Simulation summary

ordered Sn0.6Ge0.3Si0.1 (R3m) was studied in MACE-MPA-0 (machine-learned potential), where its G_VRH equals 15.73 GPa, its isotropic Young's modulus in the Voigt–Reuss–Hill (VRH) scheme equals 42.54 GPa, its elastic stiffness constant C11 equals 68.29 GPa, its elastic stiffness constant C12 equals 36.41 GPa, its elastic stiffness constant C13 equals 34.78 GPa and its elastic stiffness constant C33 equals 84.67 GPa.

ordered Sn0.1Si0.4Ge0.5 (I-4m2) was studied in PET-OMat-S (machine-learned potential), where its G_VRH equals 43.86 GPa, its isotropic Young's modulus in the Voigt–Reuss–Hill (VRH) scheme equals 107.4 GPa, its elastic stiffness constant C11 equals 129.7 GPa, its elastic stiffness constant C12 equals 21.97 GPa, its elastic stiffness constant C13 equals 43.18 GPa and its elastic stiffness constant C33 equals 107.8 GPa.

Within PBE, CuCo (P-6m2) is found to have an elastic stiffness constant C13 of 84.41 GPa, an elastic stiffness constant C33 of 280.5 GPa, an elastic stiffness constant C44 of 43.90 GPa, a maximum site-projected spin moment of 1.590 Bohr magnetons, a Drude ħω_p (ab-plane component) of 6.741 eV and an orientation-averaged ρλ product of 6.584 10⁻¹⁶ Ω m².

Hf3N2O3 (Cmcm) (-2.25% uniaxial strain along [100], other dimensions held) was studied in r2SCAN, where its effective mass of electrons equals 0.90 m_0.

Within GFN1-xTB (tight binding), Ga7BP8 (Pm) is found to have a lowest ω_opt(Γ) (< 0 if imaginary) of 72.01 cm^-1.

Na6PbO5 (I4mm) was studied in MACE-MPA-0 (machine-learned potential), where its mean atomic volume equals 14 A^3/atom. Experiment gives it a volume of 13.72 Å³/atom (diffraction).

PbSi2C3 (P3m1) was studied in PBE, where its elastic stiffness constant C33 equals 384.2 GPa and its elastic stiffness constant C44 equals 88.47 GPa.

Within PBE, ordered Hf0.25Zr0.5Ti0.25O2 (I-4) (uniaxially strained by +3% along [001], zero transverse strain) is found to have a calculated band gap of 3.4 eV.

manganese titanate-I was studied in LDA (remark: not the ground state), where its magnetic moment equals 1.0 μB/atom.

CdRuPAs (R3m) was studied in PBE, where its density of states within about 0.2 eV of the Fermi energy equals 0.713 states/eV per atom and its Fermi-surface average of vF equals 4.142 10⁵ m/s.

Within revPBE, InGaS3 (R3c) is found to have a mean atomic volume of 22 A^3/atom.

LaGdRu6Sn4 (P6/mmm) was studied in MACE-MPA-0 (machine-learned potential) (remark: without LO-TO splitting), where its ω_max(Γ) equals 267 cm^-1.

Within PBE, Hf4ZrC4O (R3m) (+0.8% [1-100] uniaxial strain) is found to have a mean atomic volume of 13 A^3/atom.

InSn (Cmme) was studied in PBE, where its density of states within about 0.2 eV of the Fermi energy equals 0.470 states/eV per atom and its Fermi-surface average of vF equals 10.11 10⁵ m/s.

Within PBE+D3(BJ), 1T-niobium disulfide (P-3m1) is found to have a mass density of 4.759 g/cm3, a mean NN distance of 2.469 angstrom, a lattice parameter a of 3.322 angstrom, a unit cell dimension c of 5.734 angstrom and a mean Nb-site bond distance (CN = 6) of 2.469 angstrom. When NbS2 (P-3m1) is measured, a = 3.42, c = 5.938 Å (film, 293 K, synchrotron powder XRD). When NbS2 (rhombohedral, R3m) is measured, the density is 4.4 g/cm³ (298 K).

A two-dimensional crystal of GeSSe (same cell size and shape as HfSSe) was studied in PBEsol, where its calculated minimum direct band gap equals 0.712 eV.

Within PBEsol, ordered Ba0.5Sr0.5MoO3 (P4/mmm) (remark: doubtful) is found to have a density of states within about 0.2 eV of the Fermi energy of 0.353 states/eV per atom.

Within MEAM (force field), MnFeCo2 (Imm2) ((001) biaxial strain, ε = -1.2%) is found to have a mean atomic volume of 11 A^3/atom.

Bi3TeSe2 (P-3m1) was studied in PET-OMat-S+D3(BJ) (machine-learned potential), where its mean atomic volume equals 31 A^3/atom.

indium antimonide was studied in PBE (remark: without LO-TO splitting), where its ω_max(Γ) equals 164 cm^-1. When it is measured, the highest zone-centre phonon is 180 cm⁻¹ (zinc blende, Raman spectroscopy).

Within PET-OMAD-S+D3(BJ) (machine-learned potential), ordered Ge1.5Si1.5N4 (Cc) ((010) biaxial strain, ε = +1%) is found to have a strain energy Es of 2.719 meV atom⁻¹ and a direction-averaged in-plane stress σip (positive for tension) of 3.780 GPa.

Within HSE06, Mg2HfSiO6 (R3) (same cell size and shape as Mg2TiSiO6) is found to have a calculated minimum direct band gap of 6.968 eV.

indium monotelluride (P6_3/mmc) (-3.6% (0001) biaxial strain, out-of-plane dimension fixed) was studied in PET-OMAD-S+D3(BJ) (machine-learned potential) (remark: without LO-TO splitting), where its ω_max(Γ) equals 224 cm^-1.

Within PBE, Ta3VPt9Cu3 (P-6m2) is found to have a ΔHf of -0.4 eV per atom.

EuPbTi2O6 (P4/mmm) was studied in MACE-MPA-0 (machine-learned potential), where its lowest ω_opt(Γ) (< 0 if imaginary) equals -96.16 cm^-1.

ordered Ge0.25Si0.75 (Pmn2_1) was studied in PBE, where its lowest ω_opt(Γ) (< 0 if imaginary) equals 77.51 cm^-1.

Within PBE, a two-dimensional crystal of hafnium ditelluride (isotropic in-plane strain of +3%) (remark: without LO-TO splitting) is found to have an ω_max(Γ) of 167 cm^-1.

CuZr (Pm-3m) (+0.5% [110] uniaxial strain) was studied in PBEsol, where its mean atomic volume equals 17 A^3/atom.

Ga2Si2O7 (Fd-3m) (at a pressure of 6 GPa) was studied in HSE06@PBE, where its calculated band gap equals 3.4 eV.

Within HSE06, InGaAl2Sb4 (P3m1) (-3% biaxial strain in the (0001) plane, other dimensions held) is found to have a calculated band gap of 0.8 eV.

A two-dimensional crystal of vanadium diselenide (isotropic in-plane strain of +1.5%) was studied in PBEsol (remark: not the ground state), where its work function Φ equals 5.1 eV.

TaSiC2 (P3m1) was studied in PBE, where its ΔHf equals 0.0 eV per atom.